At the PBE+D3 level, monoclinic LaBrCl2 (Pm, monoclinic) shows a V/N of 28.1 A^3/atom.
At the SevenNet-0 (machine-learned potential) level, Sr2HfRuO6 (P4/mmm) shows a V/N of 13.5 A^3/atom.
According to PET-MAD-S 1.6 (machine-learned potential), orthorhombic ordered Ge0.8Si0.2 (Imma, orthorhombic) (-1.5% biaxial strain in the (010) plane) has a V/N of 21.9 A^3/atom.
According to DFT-LDA, hexagonal ThAu2 (P6/mmm, hexagonal) has a V/N of 21.5 A^3/atom. In experiments on it, the volume is 22.06 Å³/atom (diffraction).
According to PET-OMAD-S (machine-learned potential), rhombohedral Sn2Pb5Si (R3m, rhombohedral) has a V/N of 36.7 A^3/atom.
At the DFT-LDA level, kesterite Cu2ZnGeTe4 (-1.6% biaxial strain in the (001) plane) shows a V/N of 25.9 A^3/atom.
According to DFT (PBE), PdFePtNi (Pmmm) has a V/N of 13.6 A^3/atom.
At the DFT-LDA level, cubic perovskite AlLaO3 (+2% uniaxial strain along [110]) shows a V/N of 10.6 A^3/atom. Measurements on unstrained AlLaO3 (Pm-3m) find a volume of 11.11 Å³/atom (diffraction).
At the DFT (PBEsol) level, cubic SnMg3Hf4O12 (Im-3, cubic) shows a V/N of 11.8 A^3/atom.
At the MACE-MPA-0 (machine-learned potential) level, tetragonal SrSnNb2O6 (P4/mmm, tetragonal) shows a V/N of 13.7 A^3/atom.
At the vdW-DF level, HfTiS4 (P-4m2) shows a V/N of 20.4 A^3/atom.
According to PBE+D3(BJ), cubic VS2 (Pa-3, cubic) has a V/N of 16.2 A^3/atom.
At the DFT (PBE) level, TiCoAl4 (R-3m) shows a V/N of 17.2 A^3/atom.
At the rVV10 level, hexagonal NbSnS4 (P-6m2, hexagonal) shows a V/N of 21.5 A^3/atom.
According to r2SCAN meta-GGA, orthorhombic MnCoPdPt (Pmm2, orthorhombic) (remark: not the ground state) has a V/N of 14.1 A^3/atom.
According to rev-vdW-DF2, monoclinic InI3 (P2_1/c, monoclinic) (+3% biaxial strain in the (001) plane) has a V/N of 44.0 A^3/atom.